First-principles data

r2SCAN+rVV10 run on BaAgAsTe3 (space group P2_1/m, no. 11) finished: number of electrons in occupied 4d states per Ag atom = 9.9, occupied Ag 4d band center relative to the valence band maximum = -4.19 eV, number of electrons in occupied 5p states per Ba atom = 6.0, occupied Ba 5p band center relative to the valence band maximum = -13.67 eV, number of electrons in occupied 4s states per As atom = 2.0, occupied As 4s band center relative to the valence band maximum = -10.69 eV
r²SCAN run on Mn2FeSi (space group Pmmm) finished: reflectivity for light of wavelength 450 nm = 53 %, reflectivity for light of wavelength 550 nm = 60 %, reflectivity for light of wavelength 633 nm = 56 %, reflectivity for light of wavelength 650 nm = 57 %
r²SCAN run on CaMnFeP2 (space group I-4m2, no. 119) finished: J_s = 0.14 T, spin polarization at the Fermi level = 66 %
r²SCAN run on Ru2Pt (space group P-3m1, no. 164) finished: D(E_F) = 0.97 per eV per atom
r²SCAN run on Sc3AuAl3Si2 (space group P-62m, no. 189) finished: average Bader charge of Sc = 1.48 e, average Bader charge of Au = -3.53 e, average Bader charge of Al = 1.43 e, average Bader charge of Si = -2.61 e
r2SCAN+rVV10 run on RbAgTeCl6 (space group P312) finished: effective mass of electrons = 2.00 mₑ
r²SCAN run on Na2PtO3 (space group Fddd, no. 70) finished: mean atomic volume = 11.1 Å^3/atom [experimental value: volume = 11.17 Å³/atom (diffraction)]
r²SCAN run on La4AlSnO (space group Cmcm, no. 63) finished: plasma frequency ω_p = 2.02 eV, v_F,rms = 2.54 ×10⁵ m/s, resistivity–mean free path product (ρλ) = 33.0 ×10⁻¹⁶ Ω m², minimum plasma frequency = 1.93 eV, max. plasma freq. = 2.16 eV, best-axis ρλ = 28.1 ×10⁻¹⁶ Ω m²